Q: What does HSE06 give for LiHg2BSe4 in I-4?
A: The V/N is 23.0 Å³ per atom.

Task: estimate the OFR2 result for NaMgAu2In2 in P-3m1.
Answer: V/N 20.3 Å³ per atom

Task: estimate the MACE-MPA-0 (machine-learned potential) result for Y₂AgAuTe in P6̄m2, No. 187 (P = 6 GPa).
Answer: V/N 24.6 Å³ per atom

Q: What does HSE06 give for scheelite-type SrZnF₄?
A: The V/N is 14.7 Å³ per atom.
In experiments on it, the volume is 14.42 Å³/atom (diffraction).